First-principles data

* rhombohedral NiO (nickel oxide) in #166: GGA-PBE a-axis length 2.972 Å, c lattice constant 7.217 Å, ρ 6.740 g/cm^3, avg. NN distance rNN 2.095 Å, shortest O nearest-neighbour distance 2.095 Å, longest center-to-vertex distance in the O coordination polyhedron 2.095 Å; vs experimental value: a = 4.18 Å (NaCl type, rhombohedrally distorted), density 6.79 g/cm³ (trigonal, 296 K, X-ray density)
* murashkoite (FeP), biaxial ε∥ = -2%, (001) plane: GGA-PBEsol (remark: not the ground state) a-axis length 4.994 Å, cell parameter along the b axis 2.947 Å, c lattice constant 5.783 Å, ρ 6.776 g/cm^3, avg. NN distance rNN 2.190 Å, shortest Fe nearest-neighbour distance 2.190 Å; vs experimental value: FeP (Pnma): a = 5.099, b = 3.251, c = 5.695 Å (diffraction, on the paper's own axes); unstrained FeP (orthorhombic, Pnma): density 6.07 g/cm³
* rhombohedral BGdN2 in #167: PBE+U a-axis length 11.96 Å, c lattice constant 6.799 Å; vs experimental value: a = 11.932, c = 6.736 Å (rhombohedral, X-ray diffraction)
* scheelite-type PbWO4 in I41/a, at 6 GPa: r²SCAN a-axis length 5.386 Å, c lattice constant 11.63 Å, ρ 8.955 g/cm^3, avg. NN distance rNN 1.909 Å; vs experimental value: PbWO4 (I41/a) at ambient pressure: density 8.52 g/cm³; PbWO4 (tetragonal, I41/a) at ambient pressure: a = 5.456, c = 12.02 Å
* CdSnO3 in C2/m: GGA-PBE a-axis length 12.58 Å, cell parameter along the b axis 3.315 Å, c lattice constant 6.879 Å, ρ 6.580 g/cm^3, avg. NN distance rNN 2.097 Å, cell angle beta (conventional cell) 100.9 °; vs experimental value: CdSnO3 (perovskite type, Pnma): density 7.615 g/cm³ (X-ray cell volume)
* delta-Al3Pd2 in #164, biaxial ε∥ = +1.5%, (11-20) plane: GGA-PBEsol a-axis length 4.235 Å, c lattice constant 5.241 Å, ρ 6.077 g/cm^3, avg. NN distance rNN 2.553 Å, shortest Pd nearest-neighbour distance 2.549 Å, longest center-to-vertex distance in the Pd coordination polyhedron 2.962 Å; vs experimental value: unstrained Al3Pd2 (Ni2Al3 type (D5_13), hexagonal, P-3m1): a = 4.22, c = 5.15 Å (X-ray diffraction); unstrained Al3Pd2 (P-3m1): density 6.132 g/cm³ (X-ray)
* EuFeTi2O6 in Fm-3m, at 12 GPa: GGA-PBEsol a-axis length 7.532 Å, ρ 6.210 g/cm^3, avg. NN distance rNN 2.039 Å, mean Fe-site bond distance (CN = 12) 2.663 Å
* monoclinic Al3AsPSb in #8, biaxial ε∥ = +4.5%, (001) plane: GGA-PBEsol a-axis length 14.13 Å, cell parameter along the b axis 4.263 Å, c lattice constant 5.559 Å, ρ 3.394 g/cm^3, avg. NN distance rNN 2.473 Å, shortest As nearest-neighbour distance 2.475 Å